DFT results

TaRh2Al (P4/mmm) by PET-MAD-S 1.6 (machine-learned potential) → volume 14.5 Å³ per atom
SnGe2C (P3m1) by rev-vdW-DF2 → DOS near EF (about ±0.2 eV) 0.339 states/eV per atom
Sn3MgPbSe2Te3 (Amm2), -1% biaxial strain in the (001) plane by PBEsol (remark: doubtful) → energy relative to the unstrained structure 2.843 meV atom⁻¹
Mo2Co3Al (Cmmm) by MACE-MPA-0 (machine-learned potential) → E_f -0.09 eV/atom
NiAs-type SnIr (P6_3/mmc), +1.5% biaxial strain in the (11-20) plane by r2SCAN → perpendicular strain ε⊥ along the (11-20) normal -1.831 %
Co6MnMo (P-6m2) by r²SCAN+rVV10 (remark: doubtful) → theoretical band-gap energy 0.00 eV
tetragonal CHN (I4mm) by r²SCAN+D4 → conduction-band effective mass 1.02 m_e
ZrCaO3 (P4/mbm) by RPA@r²SCAN → E_f -3.50 eV/atom [lab value: ZrCaO3 (Pnma): formation enthalpy = -1776 kJ/mol (powder, 298.15 K, hydrofluoric acid solution calorimetry)]
HfMn2As2 (I4/mmm), +1% biaxial strain in the (110) plane by r2SCAN → perpendicular strain ε⊥ along the (110) normal -1.164 %
Ti3Sn (Pm-3m), +0.8% biaxial strain in the (001) plane by vdW-DF2 → mean Fermi velocity ⟨vF⟩ 1.647 10⁵ m/s, energy relative to the unstrained structure 0.347 meV atom⁻¹, mean in-plane normal stress in the tension-positive convention 0.383 GPa
ZnNaSb (P4/nmm), +1.5% biaxial strain in the (001) plane by LDA → volume 22.9 Å³ per atom [lab value: unstrained ZnNaSb (P4/nmm): volume = 24.61 Å³/atom (diffraction)]
ordered PbSn0.5Si0.5P2 (I-4) by PBEsol → E_f 0.07 eV/atom
CdZnMg4Se6 (C2) by MACE-MPA-0 (machine-learned potential) (remark: without LO-TO splitting) → highest-frequency Γ mode without LO–TO splitting 265 cm⁻¹
Sn6AgNi2 (C2/m) by PBEsol → volume 20.9 Å³ per atom
AlNb2C MAX phase by MS-PBEl → DOS near EF (about ±0.2 eV) 0.384 states/eV per atom
Sn6CuPd (R-3) by PBEsol (remark: without LO-TO splitting) → highest-frequency Γ mode without LO–TO splitting 203 cm⁻¹